PBEsol run on MnNiPI (space group P3m1) finished: theoretical Eg = 0.00 eV
GLLB-SC run on Tl2As2SnS6 (space group P-3), +2.4% biaxial strain in the (0001) plane finished: theoretical Eg = 1.45 eV; vs experiment: unstrained Tl2As2SnS6 (P-3): band gap = 1.68 eV (powder, diffuse reflectance)